Computed values

| crystal | symmetry | case | method | remark | result | experiment |
|---|---|---|---|---|---|---|
| Mg4Sn2STe5 | P3m1 | - | DFT (PBEsol) | - | heat of formation -0.68 eV per atom | - |
| Cu2In2Se2TeS | P1 | - | r2SCAN meta-GGA | - | mass density 5.595 g/cm^3; mean nearest-neighbour (NN) spacing 2.424 Å; a-axis lattice constant 5.828 Å; cell length b 5.855 Å; lattice constant c 7.169 Å; mean distance between the indium site and the 4 closest atoms 2.641 Å | - |
| γ-TiAl | P4/mmm | +2.25% uniaxial strain along [110], other dimensions held | r2SCAN meta-GGA | - | DOS within ~0.2 eV of EF 0.825 states/eV per atom; average electron speed at the Fermi level 3.977 10⁵ m/s; total energy per atom referenced to zero strain 4.437 meV/atom; uniaxial stress (+ tensile, − compressive) 4.276 GPa | - |
| LiMnAu2 | Fm-3m | spins up-up-down-down | DFT-LDA | - | largest atomic spin magnetic moment 3.699 μ_B | - |
| CuNiSn | P-62m | - | r2SCAN+rVV10 | - | heat of formation 0.08 eV per atom | - |
| TiNbNi2Al4 | Pmm2 | - | r2SCAN meta-GGA | - | DOS within ~0.2 eV of EF 0.604 states/eV per atom | - |
| CoCu3C6N6 | P-31m | - | r2SCAN meta-GGA | - | heat of formation 0.23 eV per atom | - |
| SrSb2 | P2_1/m | - | r2SCAN meta-GGA | - | DOS within ~0.4 eV of EF 0.164 states/eV per atom | - |
| LiHg2AlSe4 | I-4 | - | PET-OMat-S+D3(BJ) (machine-learned potential) | - | heat of formation -0.61 eV per atom | - |
| Hf2CN | C2/m | at 4.5 GPa | r2SCAN meta-GGA | - | a-axis lattice constant 10.67 Å; cell length b 3.219 Å; lattice constant c 5.571 Å; mass density 13.50 g/cm^3; mean nearest-neighbour (NN) spacing 2.260 Å; minimum first-shell distance around C 2.253 Å | - |
| Hf3Si3N8 | R3 | - | DFT (PBEsol) | - | volume 11.5 Å^3/atom | - |
| Fe2CoPtNi2 | P4mm | - | HSE06 hybrid DFT | - | magnetic moment per atom 1.68 μB/atom | - |
| PdSi2 | C2/m | - | PET-OMat-S (machine-learned potential) | - | heat of formation -0.18 eV per atom | - |
| MnRu2Ga | R-3m | under biaxial strain of +1.5% in the (10-10) plane, other dimensions fixed | HSE06 hybrid DFT | - | magnetic moment per atom 0.00 μB/atom | - |
| Mn2FeAl3 | P4/mmm | under biaxial strain of -1% in the (001) plane | DFT (PBEsol) | - | strain perpendicular to the (001) plane 1.279 % | - |
| Ti4AlN3 | P6_3/mmc | - | HSE12s | - | theoretical bandgap 0.00 eV | band gap = 0 eV (a metal, no gap) |
| zinc metasilicate | Ibam | - | r2SCAN meta-GGA | doubtful: a label or description may not fit the structure that was computed | mass density 3.373 g/cm^3 | ZnSiO3 (amorphous): density = 3.86 g/cm³ (glass) |
| ordered GaCl0.5Br2.5 | Pm | - | PET-OMat-S+D3(BJ) (machine-learned potential) | - | bulk modulus B0 7 GPa | - |
| PbCa3O4 | Pm-3m | - | rSCAN | - | volume 14.9 Å^3/atom | - |
| Au2CdGeS4 | Pmn2_1 | - | PET-OMat-S (machine-learned potential) | without LO-TO splitting | highest phonon wavenumber at q = 0 (without LO–TO splitting) 359 cm⁻¹ | - |
| PtAg5 | C2/m | - | EAM (force field) | - | Voigt–Reuss–Hill shear modulus 37.54 GPa; modulus of elasticity (Hill average) 101.6 GPa; Poisson's ratio νH in the Hill approximation 0.353; longitudinal sound velocity vl (polycrystalline) 3.640 km/s; S-wave velocity of the polycrystalline material 1.735 km/s; Debye temperature from elastic constants 229.2 K | - |
| TlVS2O8 | C2/m | - | PET-OMat-S (machine-learned potential) | - | Voigt–Reuss–Hill shear modulus 17.57 GPa; modulus of elasticity (Hill average) 45.05 GPa; Poisson's ratio νH in the Hill approximation 0.282; longitudinal sound velocity vl (polycrystalline) 3.802 km/s; S-wave velocity of the polycrystalline material 2.095 km/s; Debye temperature from elastic constants 279.0 K | - |
| NiAgPd2Sn2 | P3m1 | - | MACE-MPA-0 (machine-learned potential) | - | volume 17.0 Å^3/atom | - |
| Sn6Ge5Si | P3m1 | - | SevenNet-l3i5 (machine-learned potential) | - | minimum optical phonon frequency ω_min at the Γ point (imaginary modes negative) 23.41 cm⁻¹ | - |
| C4H20Cl6Ir2O6 | P-1 | -0.8% biaxial strain in the (001) plane | r2SCAN+D3(BJ)-ATM | - | volume 11.0 Å^3/atom | - |
| In3S4 | Cmmm | ε_[010] = -2%, uniaxial | BEEF-vdW | - | DOS within ~0.2 eV of EF 0.147 states/eV per atom; uniaxial stress (+ tensile, − compressive) -1.869 GPa | - |
| Sr3PtAl2InPb2 | Amm2 | - | rMS-RPBEl | - | DOS within ~0.2 eV of EF 0.389 states/eV per atom | - |
| alpha-tungsten hexachloride | - | at a pressure of 1.5 GPa | r2SCAN+rVV10 | - | volume 23.0 Å^3/atom | WCl6 (R-3) at ambient pressure: volume = 25.50 Å³/atom (diffraction) |
| rock-salt indium nitride | Fm-3m | under biaxial strain of -2.4% in the (001) plane | DFT-LDA | without LO-TO splitting | highest phonon wavenumber at q = 0 (without LO–TO splitting) 371 cm⁻¹ | InN (F-43m): highest zone-centre phonon = 457 cm⁻¹ (film, Raman scattering) |
| Cr3AgS8 | C2/m | - | DFT (PBEsol) | - | magnetic moment per atom 0.25 μB/atom | - |
| SrLu2HfO6 | R-3 | - | DFT (PBEsol) | - | bulk modulus B0 125 GPa | - |
| LaLuAl2O6 | P4/mmm | at a pressure of 3 GPa | DFT (PBEsol) | - | me* 0.48 m0 | - |